DFT results

crystal, space group, case, functional, remark, result, observed
PbCs2F2Br4, I4/mmm, using the Cs2PbF2Cl4 cell parameters, hybrid DFT (HSE06), -, calculated E_gap 1.85 eV, -
PtNi, Amm2, -, DFT (PBEsol), -, magnetic moment per atom 0.55 Bohr magnetons per atom, "Ni0.5Pt0.5 (alloy, Fm-3m): saturation moment per atom 0.22 μB (average moment per atom)"
cubic perovskite RbPbCl3, Pm-3m, -, r2SCAN+SOC, -, E_f -1.64 eV atom⁻¹, -
ZnGeSe, P3m1, -, DFT (PBEsol), -, bulk modulus K 67 GPa, -
Mn2VS4, C2/m, -, DFT (PBEsol), -, E_f -0.80 eV atom⁻¹, -
PtSnTiSe6, R3, at a pressure of 1 GPa, rev-vdW-DF2, -, calculated E_gap 0.00 eV, -
SrHOCl, P63mc, under biaxial strain of +2.25% in the (11-20) plane, DFT (PBEsol), -, cell volume per atom 18.6 Å3/atom, -
B2 FeSi, -, -, DFT (PBEsol), "doubtful: the k-mesh, or the interpolation on it, may be too coarse", density of states within about 0.2 eV of the Fermi energy 0.353 states/eV per atom; mean Fermi velocity ⟨v_F⟩ 1.659 10⁵ m/s, -
monoclinic benzene (C6H6), P21/c, at 1 GPa, HSE06+D3, -, cell volume per atom 8.8 Å3/atom, "C6H6 (P21/c) at ambient pressure: volume 8.37 Å³/atom (120 K, diffraction)"
GaAl4Pt, P4/mmm, -, PET-OMat-S (machine-learned potential), -, lowest optical phonon frequency at Γ (imaginary shown as negative) 101.4 1/cm, -
Ti3ZrB2, Cm, -, hybrid DFT (HSE06), -, calculated E_gap 0.00 eV, -
Ta4Co5P5, I-4, at 4 GPa, DFT (PBEsol), -, cell volume per atom 14.2 Å3/atom, -
Zn5Hg2S7, R3m, -, DFT (PBEsol), -, elastic stiffness constant C33 138.6 GPa; elastic stiffness constant C44 22.77 GPa; Poisson's ratio (Voigt–Reuss–Hill average) 0.334; isotropic aggregate V_P 4.432 km/s; transverse sound velocity v_t of the polycrystalline aggregate 2.214 km/s; θ_D from the mean sound velocity 268.7 K, -
WV3Si2C6, P3m1, "P3m1 configuration, 8% heteroatomic pairs", DFT (r2SCAN), -, magnetic moment per atom 0.05 Bohr magnetons per atom, -
Cu6AgNi, Pmm2, -, hybrid DFT (HSE06), -, density of states within about 0.2 eV of the Fermi energy 0.282 states/eV per atom, -
GaAl3Ag4Te8, Cm, -, hybrid DFT (HSE06), doubtful, calculated smallest direct gap 0.475 eV, -
AgHF2, P63/mmc, under biaxial strain of +2.4% in the (0001) plane, GLLB-SC, doubtful: the differences between the cells may be largely numerical noise or rounding, conduction-band effective mass 0.69 m0, -
Sn3Hf2S4Se6, P3m1, under biaxial strain of -0.75% in the (0001) plane, TASK, -, reciprocal of the direction-averaged inverse hole effective mass 0.331 m0, -
Sr4Ca2SnGeSe8, C2/m, -, MACE-MPA-0 (machine-learned potential), -, cell volume per atom 28.8 Å3/atom, -
Ga2Al4P5As, P3m1, -, hybrid DFT (HSE06), -, calculated smallest direct gap 2.652 eV; median energy of optical transitions 5.650 eV, -
InIrSr2O6, C2/m, under biaxial strain of +1.5% in the (001) plane, MACE-MPA-0 (machine-learned potential), -, strain-induced change in total energy 3.460 meV atom⁻¹; avg. in-plane stress (+ = tension) 2.701 GPa, -
PbSn4As2, P1, -, DFT (PBEsol), -, calculated E_gap 0.00 eV, -
Zr2SrBaO6, Amm2, -, MACE-MPA-0 (machine-learned potential), without LO-TO splitting, highest-frequency Γ mode without LO–TO splitting 748 1/cm, -
BiPdHf, P-62m, -, LAK, -, cell volume per atom 22.1 Å3/atom, -